| Crystal | Space group | Theory | Volume [Å^3/atom] | experimental value |
|---|---|---|---|---|
| Cu$_6$MnTaSe$_8$ | F$\bar{4}$3m, No. 216 | DFT-HSE06 | 23.4 | - |
| BiGa2S4 | P4/nnc | DFT-r2SCAN | 25.0 | - |
| Mg$_2$V$_4$O$_9$ | C2/c, No. 15 | DFT-HSE06 | 9.9 | - |
| Li$_3$ZnAl$_2$ | I4$_1$/amd, No. 141 | DFT-r2SCAN | 15.1 | - |
| K$_2$Sb$_4$S$_7$ | C2/c, No. 15 | HSE06+D3 | 25.3 | volume 27.20 Å³/atom (diffraction) |
| BiCdSe$_2$Br | Pnma, No. 62 | HSE06+D3 | 26.1 | volume 27.14 Å³/atom (293 K, diffraction) |
| Ca2AsI | R-3m | DFT-r2SCAN | 31.0 | volume 31.10 Å³/atom (diffraction) |
| Sr$_5$ZnTl$_4$ | P4/mmm, No. 123 | DFT-r2SCAN | 32.8 | - |
| HfTaPd$_6$ | P6$_3$/mmc, No. 194 | DFT-r2SCAN | 15.5 | - |
| CaBe$_2$P$_2$ | P$\bar{3}$m1, No. 164 | r2SCAN+rVV10 | 15.9 | - |
| YPaO$_4$ | I4$_1$/amd, No. 141 | DFT-r2SCAN | 12.9 | - |
| YVNi$_2$Sn$_2$ | R3m, No. 160 | DFT-r2SCAN | 18.9 | - |
| La$_5$B$_2$N$_6$ | C2/m, No. 12 | DFT-r2SCAN | 15.6 | volume 15.60 Å³/atom (diffraction) |
| SrTh$_3$Bi$_4$ | Cmmm, No. 65 | r2SCAN+rVV10 | 34.7 | - |
| CuGa$_3$P$_2$Se$_2$ | P$\bar{4}$m2, No. 115 | DFT-HSE06 | 21.2 | - |
| NiTeO$_4$ | P2$_1$/c, No. 14 | DFT-r2SCAN | 10.9 | - |